DFT results

## MgAgAs-type hafnium nickel stannide, element: Sn
PBEsol, harmonic results
lowest Γ-point optical phonon frequency (PBEsol, negative if imaginary): 173 cm-1
highest Γ-point phonon frequency without LO-TO splitting (PBEsol): 231 cm-1
lowest cell-doubling zone-boundary phonon frequency from PBEsol (imaginary frequencies given as negative): 87 cm-1
PBEsol frequency of the most unstable phonon mode (negative, or 0 if no mode is unstable): 0 cm-1
ω_max (PBEsol phonons): 255 cm-1
PBEsol mean phonon frequency ⟨ω⟩: 165 cm-1

## ScGe (scandium monogermanide) (Cmcm), element: Ge
PBEsol, harmonic results
lowest Γ-point optical phonon frequency (PBEsol, negative if imaginary): 116 cm-1
highest Γ-point phonon frequency without LO-TO splitting (PBEsol): 269 cm-1
lowest cell-doubling zone-boundary phonon frequency from PBEsol (imaginary frequencies given as negative): 62 cm-1
PBEsol frequency of the most unstable phonon mode (negative, or 0 if no mode is unstable): 0 cm-1
ω_max (PBEsol phonons): 278 cm-1
PBEsol mean phonon frequency ⟨ω⟩: 189 cm-1

## Ba2LuSbS2 (I4/mmm)
PBEsol, harmonic results
lowest Γ-point optical phonon frequency (PBEsol, negative if imaginary): 50 cm-1
highest Γ-point phonon frequency without LO-TO splitting (PBEsol): 186 cm-1
lowest cell-doubling zone-boundary phonon frequency from PBEsol (imaginary frequencies given as negative): 25 cm-1
PBEsol frequency of the most unstable phonon mode (negative, or 0 if no mode is unstable): 0 cm-1
ω_max (PBEsol phonons): 230 cm-1
PBEsol mean phonon frequency ⟨ω⟩: 121 cm-1

## LiNi3O4 (Cmmm)
PBEsol, harmonic results
lowest Γ-point optical phonon frequency (PBEsol, negative if imaginary): 164 cm-1
highest Γ-point phonon frequency without LO-TO splitting (PBEsol): 510 cm-1
lowest cell-doubling zone-boundary phonon frequency from PBEsol (imaginary frequencies given as negative): 87 cm-1
PBEsol frequency of the most unstable phonon mode (negative, or 0 if no mode is unstable): 0 cm-1
ω_max (PBEsol phonons): 530 cm-1
PBEsol mean phonon frequency ⟨ω⟩: 306 cm-1

## Li2TiWO6 (R3)
PBEsol, harmonic results
lowest Γ-point optical phonon frequency (PBEsol, negative if imaginary): 152 cm-1
highest Γ-point phonon frequency without LO-TO splitting (PBEsol): 903 cm-1
lowest cell-doubling zone-boundary phonon frequency from PBEsol (imaginary frequencies given as negative): 91 cm-1
PBEsol frequency of the most unstable phonon mode (negative, or 0 if no mode is unstable): 0 cm-1
ω_max (PBEsol phonons): 906 cm-1
PBEsol mean phonon frequency ⟨ω⟩: 379 cm-1

## SrIr2Ge2 (I4/mmm), element: Ge
PBEsol, harmonic results
lowest Γ-point optical phonon frequency (PBEsol, negative if imaginary): 118 cm-1
highest Γ-point phonon frequency without LO-TO splitting (PBEsol): 252 cm-1
lowest cell-doubling zone-boundary phonon frequency from PBEsol (imaginary frequencies given as negative): 59 cm-1
PBEsol frequency of the most unstable phonon mode (negative, or 0 if no mode is unstable): 0 cm-1
ω_max (PBEsol phonons): 252 cm-1
PBEsol mean phonon frequency ⟨ω⟩: 157 cm-1

## CaAl2Ge2 (P-3m1), element: Ge
PBEsol, harmonic results
lowest Γ-point optical phonon frequency (PBEsol, negative if imaginary): 89 cm-1
highest Γ-point phonon frequency without LO-TO splitting (PBEsol): 311 cm-1
lowest cell-doubling zone-boundary phonon frequency from PBEsol (imaginary frequencies given as negative): 61 cm-1
PBEsol frequency of the most unstable phonon mode (negative, or 0 if no mode is unstable): 0 cm-1
ω_max (PBEsol phonons): 335 cm-1
PBEsol mean phonon frequency ⟨ω⟩: 196 cm-1

## Sm2ThAlC (P4/mmm)
PBEsol, harmonic results
lowest Γ-point optical phonon frequency (PBEsol, negative if imaginary): 70 cm-1
highest Γ-point phonon frequency without LO-TO splitting (PBEsol): 392 cm-1
lowest cell-doubling zone-boundary phonon frequency from PBEsol (imaginary frequencies given as negative): -2 cm-1
ω_max (PBEsol phonons): 461 cm-1

## BaTa2O6 (P-31m)
PBEsol, harmonic results
lowest Γ-point optical phonon frequency (PBEsol, negative if imaginary): 22 cm-1
highest Γ-point phonon frequency without LO-TO splitting (PBEsol): 758 cm-1
lowest cell-doubling zone-boundary phonon frequency from PBEsol (imaginary frequencies given as negative): 21 cm-1
PBEsol frequency of the most unstable phonon mode (negative, or 0 if no mode is unstable): 0 cm-1
ω_max (PBEsol phonons): 761 cm-1
PBEsol mean phonon frequency ⟨ω⟩: 342 cm-1

## B2 ScIr (Pm-3m)
PBEsol, harmonic results
lowest Γ-point optical phonon frequency (PBEsol, negative if imaginary): 212 cm-1
highest Γ-point phonon frequency without LO-TO splitting (PBEsol): 212 cm-1
lowest cell-doubling zone-boundary phonon frequency from PBEsol (imaginary frequencies given as negative): 111 cm-1
PBEsol frequency of the most unstable phonon mode (negative, or 0 if no mode is unstable): 0 cm-1
ω_max (PBEsol phonons): 350 cm-1
PBEsol mean phonon frequency ⟨ω⟩: 181 cm-1

## NaLiNiH5 (Pmmm)
PBEsol, harmonic results
lowest Γ-point optical phonon frequency (PBEsol, negative if imaginary): 125 cm-1
highest Γ-point phonon frequency without LO-TO splitting (PBEsol): 1799 cm-1
lowest cell-doubling zone-boundary phonon frequency from PBEsol (imaginary frequencies given as negative): -34 cm-1
PBEsol frequency of the most unstable phonon mode (negative, or 0 if no mode is unstable): -34 cm-1
ω_max (PBEsol phonons): 1821 cm-1

## Ra2SrCl6 (Immm)
PBEsol, harmonic results
lowest Γ-point optical phonon frequency (PBEsol, negative if imaginary): 47 cm-1
highest Γ-point phonon frequency without LO-TO splitting (PBEsol): 186 cm-1
lowest cell-doubling zone-boundary phonon frequency from PBEsol (imaginary frequencies given as negative): 30 cm-1
PBEsol frequency of the most unstable phonon mode (negative, or 0 if no mode is unstable): 0 cm-1
ω_max (PBEsol phonons): 202 cm-1
PBEsol mean phonon frequency ⟨ω⟩: 118 cm-1

## Au2Be (I4/mmm), element: Au
PBEsol, harmonic results
lowest Γ-point optical phonon frequency (PBEsol, negative if imaginary): 58 cm-1
highest Γ-point phonon frequency without LO-TO splitting (PBEsol): 359 cm-1
lowest cell-doubling zone-boundary phonon frequency from PBEsol (imaginary frequencies given as negative): 44 cm-1
PBEsol frequency of the most unstable phonon mode (negative, or 0 if no mode is unstable): 0 cm-1
ω_max (PBEsol phonons): 373 cm-1
PBEsol mean phonon frequency ⟨ω⟩: 169 cm-1

## ZrAs2 (zirconium diarsenide) (P4/nmm)
PBEsol, harmonic results
lowest Γ-point optical phonon frequency (PBEsol, negative if imaginary): 71 cm-1
highest Γ-point phonon frequency without LO-TO splitting (PBEsol): 234 cm-1
lowest cell-doubling zone-boundary phonon frequency from PBEsol (imaginary frequencies given as negative): 36 cm-1
PBEsol frequency of the most unstable phonon mode (negative, or 0 if no mode is unstable): 0 cm-1
ω_max (PBEsol phonons): 241 cm-1
PBEsol mean phonon frequency ⟨ω⟩: 167 cm-1
measured: ZrAs2 (orthorhombic PbCl2-type, Pnma): highest zone-centre phonon 276 cm⁻¹ (single crystal, 300 K, polarised Raman scattering)

## Nb2Sn (Pnma), element: Sn
PBEsol, harmonic results
lowest Γ-point optical phonon frequency (PBEsol, negative if imaginary): 89 cm-1
highest Γ-point phonon frequency without LO-TO splitting (PBEsol): 238 cm-1
lowest cell-doubling zone-boundary phonon frequency from PBEsol (imaginary frequencies given as negative): 49 cm-1
PBEsol frequency of the most unstable phonon mode (negative, or 0 if no mode is unstable): 0 cm-1
ω_max (PBEsol phonons): 242 cm-1
PBEsol mean phonon frequency ⟨ω⟩: 164 cm-1

## ThAu2Zn2 (I4/mmm), element: Au
PBEsol, harmonic results
lowest Γ-point optical phonon frequency (PBEsol, negative if imaginary): 51 cm-1
highest Γ-point phonon frequency without LO-TO splitting (PBEsol): 172 cm-1
lowest cell-doubling zone-boundary phonon frequency from PBEsol (imaginary frequencies given as negative): -11 cm-1
PBEsol frequency of the most unstable phonon mode (negative, or 0 if no mode is unstable): -17 cm-1
ω_max (PBEsol phonons): 190 cm-1